| Compound | Space group | Case | Method | Remark | Result | observed |
|---|---|---|---|---|---|---|
| tetragonal ScSi$_2$NbO$_8$ | I-4m2, tetragonal | Nb$_{\mathrm{Si}}^{×}$ (site 2 of 2), 36-atom cell | r²SCAN | - | total spin moment per cell 1 Bohr magnetons; max. atomic spin moment m$_s$ 0.271 Bohr magnetons | - |
| InTe | Fm-3m | (001) surface, 12.3 Å film | PBEsol | - | average nearest-neighbor distance 3.008 Å; geometric slab thickness excluding atomic radii 9.816 Å; smallest interatomic separation 2.973 Å | - |
| In | I4/mmm | (100) surface, 16.8 Å film | r²SCAN | - | surface energy 0.38 J m⁻² | In (I4/mmm): mean surface energy = 0.63 J/m² (generally measured just below melting point) |
| orthorhombic MnFe$_2$Ni$_5$ | C222, orthorhombic | - | r²SCAN | - | near-Fermi-level density of states (DOS, window half-width ≈ 0.4 eV) 0.647 states/eV per atom; near-E$_F$ spin polarization -55.12 %; max. atomic spin moment m$_s$ 3.392 Bohr magnetons | - |
| orthorhombic In$_2$Al$_2$AsSb$_3$ | Pmm2, orthorhombic | As$_{\mathrm{Al}}^{×}$ (next to 2 As and 2 Sb), 32-atom cell | HSE06@PBE | - | calculated widest DOS gap near the Fermi level E$_F$ 0.793 eV; calculated E$_{LUMO}$ − E$_{HOMO}$ 0.793 eV | - |
| IrSbTe | Pca21 | (010) surface, 12.8 Å film | r²SCAN | - | calculated VBM–CBM gap 0.55 eV | - |
| fcc Tc | - | - | rSCAN | - | calculated VBM–CBM gap 0.00 eV | Tc (P63/mmc): band gap = 0 eV (a metal, no gap) |
| rhombohedral AlCu | R-3m, rhombohedral | Ag$_{\mathrm{Cu}}$, 1 in 16 | PET-OMat-S (machine-learned potential) | - | substitution energy E$_{sub}$ 0.34 eV | - |
| cubic perovskite SrSiO$_3$ | - | Sb$_{\mathrm{Si}}$, 1 in 8 | PBEsol | doubtful | total spin moment per cell 0.480 Bohr magnetons; max. atomic spin moment m$_s$ 0.153 Bohr magnetons | - |
| monoclinic SnZrGe$_2$Si$_2$N$_8$ | Pm, monoclinic | Al$_{\mathrm{Ge}}$ (site 1 of 2), 1 in 6 | PBE | doubtful: the moment doesn't fit the electron count, so bands are partly filled on this k-mesh | total spin moment per cell 0.778 Bohr magnetons; max. atomic spin moment m$_s$ 0.145 Bohr magnetons | - |
| ceria (CeO$_2$) | Fm-3m, cubic | - | PBE | - | static dielectric constant 31.3 | static permittivity = 22 (ceramic) |
| tetragonal HfTiO$_4$(110) surface | I4$_1$/amd, tetragonal | 7.1 Å film | PBEsol | - | surface energy 1.01 J m⁻² | - |
| monoclinic BiSb$_5$Te$_9$ | Cm, monoclinic | - | r²SCAN+D3(BJ) | - | average layer spacing d$_{avg}$ 10.34 Å | - |
| tetragonal Ba$_4$Pd$_8$PN$_3$Sb$_4$ | I4mm, tetragonal | - | PBEsol | - | E$_{form}$ -0.31 eV atom⁻¹ | - |
| trigonal HfTiTe$_4$ | P-3m1, trigonal | - | LDA+U | - | near-Fermi-level density of states (DOS, window half-width ≈ 0.4 eV) 0.355 states/eV per atom | - |
| monoclinic WMoS$_2$Te$_2$ | Cm, monoclinic | 2D sheet, 1 layer | LDA | - | VBM depth below vacuum 5.36 eV | - |
| rhombohedral Lu$_3$Sc$_2$N$_5$ | R-3m, rhombohedral | - | PET-MAD-S 1.6 (machine-learned potential) | - | polycrystalline shear modulus in the Voigt-Reuss-Hill approximation 156.1 GPa; VRH-averaged elastic modulus E 361.6 GPa; C11 379.0 GPa; C12 72.73 GPa; C13 72.81 GPa; C33 392.4 GPa | - |
| cubic Sr$_2$ZrTiO$_6$ | Fm-3m, cubic | - | PBE | - | V/N 13.3 Å^3/atom | - |
| tetragonal Ga$_2$BiSe$_4$ | P4/nnc, tetragonal | Va$_{\mathrm{Bi}}^{×}$, 28-atom cell | PBEsol | doubtful: the moment doesn't fit the electron count, so bands are partly filled on this k-mesh | total spin moment per cell 0.778 Bohr magnetons; max. atomic spin moment m$_s$ 0.077 Bohr magnetons | - |
| rhombohedral Na$_2$Li$_2$TaNb$_3$O$_{12}$ | R3, rhombohedral | - | LDA | - | effective mass of electrons 1.24 m_0 | - |
| orthorhombic TiIrSi$_2$(100) surface | Pmn2$_1$, orthorhombic | 3.9 Å film | PBE | - | workfunction 4.53 eV | - |
| tetragonal Y$_2$BiO$_2$(101) surface | I4/mmm, tetragonal | 7.4 Å film | PBEsol | - | near-Fermi-level density of states (DOS, window half-width ≈ 0.2 eV) 0.229 states/eV per atom | - |
| orthorhombic Sc$_3$Al$_2$N$_5$(010) surface | Immm, orthorhombic | 6.6 Å film | PBE | - | average nearest-neighbor distance 2.116 Å; geometric slab thickness excluding atomic radii 4.492 Å; smallest interatomic separation 2.016 Å | - |
| graphite (C) | P6$_3$/mmc, hexagonal | Va$_{\mathrm{C}}^{×}$ (site 2 of 2), 48-atom cell, from the pure elements | CHGNet 0.3.0 (machine-learned potential) | doubtful: it includes the strain energy of another functional's geometry | formation energy E$_f$ 6.33 eV | - |